PBE gives the point defect V_O^0 (site 1 of 2) in tetragonal LaSi2TaO8 (space group I-4m2) (36-atom simulation cell, with respect to the elemental phases) (remark: doubtful: it includes the strain energy of another functional's geometry) a formation energy of 5.1 eV.

PBE gives the (11-20) surface of hexagonal-diamond Ge (space group P63/mmc) (4.1 Å film, hydrogen-capped) an electron affinity of 2.7 eV.

SCAN gives the point defect F_O (next to 2 Hf) in tetragonal hafnium zirconate (space group P-4m2) (25% F-doped) a calculated widest gap near the Fermi level of 3.885 eV and a calculated gap between filled and empty levels of 0.000 eV.

r2SCAN predicts that the point defect Al_Ge (site 1 of 12) in triclinic Ge6Si (space group P1) (sublattice concentration 1/24) (remark: doubtful: it includes the strain energy of another functional's geometry) has a substitution energy of 0.4 eV.

PET-MAD-S 1.6 (machine-learned potential) predicts that the point defect Se_C^0 in rhombohedral MgPbCSe (space group R3m) (28-atom simulation cell, with respect to the elemental phases) has a formation energy of -5.5 eV.

HSE06@PBE gives 1T-SnSSe a calculated band gap of 1.4 eV. In experiments on SnSSe (alloy, P-3m1), the band gap is 1.59 eV (nanostructure, diffuse reflectance).

PBE gives tetragonal Sr4Hf3ZrO12 (space group P4/m) a mean electron effective mass of 0.65 m_e.

optB88-vdW predicts that a (101) film of Co2B (about 8 Å thick, with P for the outermost B) has a net magnetic moment of 0.6 μB/atom.

HSE06 predicts that a (001) slab of tetragonal tin(II) fluoride (8.2 Å thick film) has an ionization energy of 6.4 eV.

PBE gives orthorhombic Ta4CN3 (space group Fmm2) a density of states within about 0.4 eV of the Fermi level of 0.335 states/eV per atom.

WC predicts that the point defect Br_Te (next to 3 V) in trigonal WVS2Te2 (space group P3m1) (sublattice concentration 1/8) has a net spin moment of the cell of 1.67 μB and a largest spin moment on one atom of 0.419 μB.

PBE0 gives a (100) slab of orthorhombic SrBiO2Cl (space group Cmcm) (11.4 Å thick film) a calculated band gap of 3.6 eV. As measured, bulk SrBiO2Cl (Cmcm) has a band gap of 3.5 eV (powder).

PBE+D3(BJ) predicts that a freestanding sheet of triclinic Sb8Se5STe6 (space group P1) (2L) (remark: doubtful) has a cleavage energy of 0.4 J/m2.

PBEsol gives a neutral Ti vacancy in ZrTiNO (space group R3m) (28-atom cell, from the pure elements) a formation energy of 1.3 eV.

PBE predicts that the point defect As_Si (next to 1 Pd, 5 Pt and 2 Si) in monoclinic Pt3PdGeSi3 (space group Pm) (sublattice concentration 1/12) (remark: doubtful: it includes the strain energy of another functional's geometry) has a substitution energy of 0.9 eV.

B3LYP predicts that a freestanding sheet of 2H-tin(IV) sulfide (layer count 1) has an electron affinity of 4.7 eV. Measurements on SnS2 (P-3m1) find an electron affinity of 4.2 eV.

PBE gives a (100) slab of monoclinic Sc5InN6 (space group C2/m) (4.8 Å thick film) a work function of 3.5 eV.

LDA predicts that the point defect Sn_i^0 in orthorhombic Li3Ag3Sn2 (space group Pmm2) (-1% biaxial strain in the (001) plane of the ordered structure, 32-atom supercell, referenced to the pure elements) (remark: doubtful: it includes the strain energy of another functional's geometry) has a formation energy of 1.4 eV.

SevenNet-0 (machine-learned potential) gives CdCuAl4O8 (space group F-43m) a formation energy of -2.4 eV/atom.

HSE06 gives a (11-20) slab of rhombohedral PbCdSeTe (space group R3m) (6.5 Å thick film) an electron affinity of 3.1 eV.

PBE gives the point defect As_S (3-fold site) in orthorhombic Ag2Ta2S3Te3 (space group Amm2) (16.7% As-doped) a lattice constant a of 8.460 Å, a lattice constant b of 3.569 Å, a lattice constant c of 14.99 Å, a mean distance from the doped site to its 2 nearest neighbours of 2.709 Å and a change in volume per atom of 0.437 %.

PBEsol gives a (100) slab of orthorhombic antimony tritelluride (space group Immm) (8.6 Å thick film) a work function of 4.4 eV. As measured, Sb2Te3 (R-3m) has a work function of 4.45 eV (bulk material).

PBE predicts that the point defect C_N (site 2 of 8) in monoclinic Si5GeN8 (space group Pm) (sublattice concentration 1/16) has a net spin moment of the cell of 1 μB and a largest spin moment on one atom of 0.231 μB.

PBE predicts that the point defect Bi_Te (site 3 of 3) in trigonal WMoSeTe3 (space group P3m1) (sublattice concentration 1/12) (remark: doubtful: the moment doesn't fit the electron count, so bands are partly filled on this k-mesh) has a net spin moment of the cell of 0.722 μB and a largest spin moment on one atom of 0.120 μB.